Computed values

In the lab, CdS (F-43m) shows a volume of 24.81 Å³/atom (diffraction). When CdS (P4<sub>2</sub>/mnm, #136) is calculated with r2SCAN, the mean atomic volume is 27 Å³ per atom.
We ran rev-vdW-DF2 on Pt<sub>3</sub>S<sub>2</sub>Se<sub>8</sub>Ta<sub>2</sub> (C2/m, #12) and found that its mean atomic volume is 21 Å³ per atom.
When AlCu<sub>4</sub>GaY (I-4m2, #119) is calculated with PBEsol, the mean atomic volume is 14 Å³ per atom.
When CoPd<sub>3</sub> (I4/mmm, #139) is calculated with PBEsol, the mean atomic volume is 14 Å³ per atom.